How well do first-principles methods describe monazite-type SrSeO4?

Density
- calculated, r2SCAN+rVV10: 4.46 g/cm³
- calculated, r²SCAN: 4.38 g/cm³
- calculated, HSE06+D3: 4.49 g/cm³
- calculated, HSE: 4.31 g/cm³
- expt.: 4.23 g/cm³ (monoclinic)
- expt.: 4.25 g/cm³

Volume
- calculated, MS2: 14.64 Å³/atom
- calculated, MACE-MPA-0 (machine-learned potential): 15.47 Å³/atom
- calculated, r2SCAN+rVV10: 14.29 Å³/atom
- calculated, r²SCAN: 14.57 Å³/atom
- calculated, BLYP: 15.8 Å³/atom
- calculated, GGA-PBE: 15.26 Å³/atom
- calculated, DFT-LDA: 13.72 Å³/atom
- calculated, revTPSS: 14.84 Å³/atom
- calculated, HSE: 14.79 Å³/atom
- calculated, revPBE: 15.98 Å³/atom
- calculated, PBE0: 14.76 Å³/atom
- calculated, HSEsol: 14.2 Å³/atom
- calculated, GGA-PBEsol: 14.44 Å³/atom
- calculated, r2SCANh: 14.48 Å³/atom
- expt.: 14.52 Å³/atom (diffraction)

Formation energy
- calculated, vdW-DF2: -1.808 eV/atom
- calculated, PBE+D3: -1.759 eV/atom
- calculated, DFT-LDA: -1.99 eV/atom
- calculated, r²SCAN: -1.856 eV/atom
- calculated, optB86b-vdW: -1.812 eV/atom
- calculated, BLYP: -1.672 eV/atom
- calculated, revPBE+D3: -1.695 eV/atom
- calculated, r2SCAN0: -1.86 eV/atom
- calculated, r2SCANh: -1.857 eV/atom
- calculated, PBE0: -1.75 eV/atom
- calculated, HSEsol: -1.817 eV/atom
- calculated, HSE: -1.74 eV/atom
- calculated, GGA-PBE: -1.684 eV/atom
- calculated, GGA-PBEsol: -1.765 eV/atom
- expt.: -1156 kJ/mol, or -1.997 eV/atom (formation enthalpy, monoclinic)